Na3Rh(NO2)6 (R-3m): theory against experiment

Volume. Calculations give 12.19 Å³/atom with r²SCAN. Measurements give 12.32 Å³/atom (diffraction).